Computed values

[r2SCAN] K2NaNbO8 (I-42m): electron effective mass = 3.34 m_e
[r2SCAN+rVV10+SOC] CaGa3Al (I4mm): average DOS within approximately ±0.2 eV of the Fermi level = 0.173 states/eV per atom
[r2SCAN] NaAlSe2 (I-42d): static relative permittivity = 7.5
[PET-OMat-S (machine-learned potential)] Sr2CaIn2As4 (C2/m): enthalpy of formation = -0.80 eV/atom
[HSE06] LiBeP (R-3m): calculated VBM–CBM gap = 1.73 eV
[PBEsol] Cd4Zn2Se2Te3S (P1), +1% biaxial strain in the (100) plane: calculated VBM–CBM gap = 0.68 eV
[r2SCAN+rVV10] TaRuCo (P6_3/mmc), at 9 GPa: average DOS within approximately ±0.2 eV of the Fermi level = 0.590 states/eV per atom
[HSE12s] Ti2Pd2GeSi (R3m): calculated minimum direct band gap = 1.498 eV
[r2SCAN+SOC] TiTa4 (R-3m): average DOS within approximately ±0.2 eV of the Fermi level = 1.488 states/eV per atom
[WC] InScAl6N8 (P3m1): directionally averaged hole effective mass (harmonic mean) = 0.829 m_e
[PBEsol] Tl2CdZnF6 (Fm-3m): electron effective mass = 0.58 m_e
[BEEF-vdW] Cs2CaH2F2 (I4/mmm): electron effective mass = 0.66 m_e
[RPA@r2SCAN] TiVAl2 (P4/mmm): enthalpy of formation = -0.32 eV/atom
[r2SCAN+SOC] Pt3Ag2Cu (P-3m1): average DOS within approximately ±0.2 eV of the Fermi level = 0.409 states/eV per atom
[r2SCAN+D4] NaCN (Pnma): enthalpy of formation = -0.27 eV/atom [lab value: NaCN (Fm-3m): formation enthalpy = -87.5 kJ/mol (298 K)]
[HSE06] K2HgSnSe4 (I-42m), +1.5% biaxial strain in the (001) plane: unit cell dimension a = 8.314 Å, length of lattice vector c = 7.040 Å, density = 4.868 g cm⁻³, average nearest-neighbor distance = 2.808 Å, min. Hg–1NN distance = 2.727 Å, longest Hg bond length in the first coordination shell = 2.727 Å [lab value: unstrained K2HgSnSe4 (tetragonal): density = 5.237 g/cm³ (calculated from X-ray cell); unstrained K2HgSnSe4 (I-42m): a = 8.068, c = 6.95 Å (diffraction)]
[PET-OMAD-S (machine-learned potential)] MnP-type nickel monogermanide, +2% uniaxial strain along [001]: lowest zone-center optical phonon frequency (negative if imaginary) = 99.04 cm^-1
[optPBE-vdW] InGa3Te2S2 (P3m1): calculated VBM–CBM gap = 0.00 eV
[MACE-MPA-0 (machine-learned potential)] CoPdNi2N (P4/mmm) (remark: not the ground state): G_VRH = 76.38 GPa, Hill-averaged Young's modulus = 202.9 GPa, elastic stiffness c11 = 307.5 GPa, elastic stiffness c12 = 135.4 GPa, elastic stiffness c13 = 148.9 GPa, elastic stiffness c33 = 292.6 GPa
[HSE06] PdCu (P4/mmm), on the lattice of AuCu: calculated VBM–CBM gap = 0.00 eV [lab value: unstrained PdCu (Pm-3m): band gap = 0 eV (metallic, no gap)]
[MACE-MPA-0 (machine-learned potential)] InB4NAs4 (R3m), -2.4% biaxial strain in the (10-10) plane (remark: without LO-TO splitting): maximum zone-center phonon frequency (no LO-TO splitting) = 657 cm^-1
[HSE06+BSE] θ-aluminum(III) oxide (C2/m): lowest direct exciton binding energy = 0.664 eV, lowest dipole-allowed exciton energy = 6.224 eV, refractive index n at 589 nm with electron-hole interaction = 1.732 [lab value: Al2O3 (R-3c): exciton binding = 0.13 eV (from a model of the critical points, by vacuum ultraviolet spectroscopy); Al2O3 (sapphire, R-3c): refractive index = 1.77 (visible)]
[r2SCAN] CsCaP (P4/nmm), at 8 GPa: cell volume per atom = 28.3 A^3/atom
[LDA] β-cristobalite silicon(IV) oxide (I-42d): calculated minimum direct band gap = 5.760 eV [lab value: SiO2 (P42/mnm): optical gap = 8.75 eV (single crystal, 290 K, optical absorption threshold)]